FeCo2Pt2Pd3 (space group I4mm) (1 + 1 superlattice) was studied in EAM (force field), where its volume equals 13.5 Å³/atom.
D0a Cu3Al was studied in SevenNet-l3i5 (machine-learned potential), where its volume equals 12.4 Å³/atom.
Within LDA, Mg2C3 (space group C2/m) is found to have a volume of 10.7 Å³/atom.
CuSiAsTe (space group R3m) was studied in PBEsol, where its volume equals 23.1 Å³/atom.
Ta2Pd (space group I4/mcm) was studied in SCAN, where its volume equals 17.0 Å³/atom.
Y2N (space group P63mc) was studied in PET-OMat-S (machine-learned potential), where its volume equals 21.0 Å³/atom.
Y3PSbAs (space group P4/mmm) (1:1 superlattice) was studied in PBEsol, where its volume equals 24.8 Å³/atom.
Ni4Au (space group Immm) was studied in MACE-MPA-0 (machine-learned potential), where its volume equals 12.4 Å³/atom.
Within MACE-MPA-0 (machine-learned potential), CeAuSi (space group P63mc) is found to have a volume of 22.0 Å³/atom.
Within LDA, hexagonal close-packed Ta is found to have a volume of 17.6 Å³/atom. As measured, Ta (P-421m) has a volume of 18.41 Å³/atom (diffraction).
Within PET-MAD-S 1.6 (machine-learned potential), ordered Sr0.5Ca0.5F2 (space group P4/nmm) (4:4 superlattice) is found to have a volume of 14.8 Å³/atom.
Within r²SCAN, BaCa2Zn2In2 (space group R-3m) is found to have a volume of 29.8 Å³/atom.